First-principles data

| crystal | symmetry | system | theory | remark | calculated band gap [eV] | lab value |
|---|---|---|---|---|---|---|
| NaCl-type silver monoiodide | - | - | PBE0 | - | 2.05 | AgI (phase not stated): band gap 2.9 eV (298 K, direct) |
| zinc-blende gallium(III) antimonide | F4̄3m, cubic | +0.75% [111] uniaxial strain | AM05 | - | 0.00 | unstrained GaSb (sphalerite, F-43m): band gap 0.7 eV |
| TaW₂CN₂ | P6̄m2, hexagonal | cell parameters taken from TaNb₂CN₂ | GGA-PBEsol | - | 0.00 | - |
| indium oxide fluoride | R3̄m, rhombohedral | - | LDA | - | 1.38 | - |
| WSiN2 | P3m1 | - | r²SCAN+SOC | doubtful: so small a gap may close between the k-points | 0.08 | - |
| cubic zirconium(III) nitride | - | +2.4% biaxial strain parallel to (001) | r²SCAN | - | 0.00 | unstrained ZrN (Fm-3m): band gap 0 eV (a metal, no gap) |
| calcite-type cadmium(II) carbonate | - | - | HSE | - | 4.78 | - |
| 1T-SnSSe | - | +3% biaxial strain parallel to (0001) | PBE+D3(BJ) | - | 0.44 | SnSSe (alloy, P-3m1): band gap 1.59 eV (nanostructure, diffuse reflectance) |
| 2H-CuInO2 | P63/mmc | at 4 GPa | HSE | - | 1.82 | - |
| trimagnesium diantimonide | C2/m, monoclinic | - | LDA | doubtful: the gap is so narrow that the bands may be crossed or inverted | 0.09 | Mg3Sb2 (P-3m1): band gap 0.82 eV (0 K) |
| Zr₂VB₆ | R3̄m, rhombohedral | - | GGA-PBEsol | - | 0.00 | - |
| γ-titanium monoaluminide | - | +1% [110] uniaxial strain | LDA | - | 0.00 | unstrained TiAl (phase not stated): band gap 0 eV (metallic, no gap) |